First-principles data

defect chalcopyrite HgIn2Se4 was studied in HSE06, where its calculated band gap equals 1.47 eV. In experiments on it, the band gap is 1.58 eV (experimental column of Table 2).
Within HSE06, In1 S2 Y1 [R-3m] is found to have a calculated band gap of 1.51 eV.
Within r2SCAN, CaLa2Cu3Si3 [P-6m2] is found to have a calculated band gap of 0.00 eV.
Within HSE06, O4 P1 Tl3 [P6_3] is found to have a calculated band gap of 3.43 eV.
Within r2SCAN, NbIrSn [Pnma] is found to have a calculated band gap of 0.00 eV.
Al8 Ca1 Mn4 [I4/mmm] was studied in r2SCAN, where its calculated band gap equals 0.00 eV.
Mg4PCl5 [C2/m] was studied in DD-r2SCANH, where its calculated band gap equals 4.11 eV.
Within r2SCAN+rVV10, BaYb4Si5 [Cmcm] (no spin) is found to have a calculated band gap of 0.00 eV.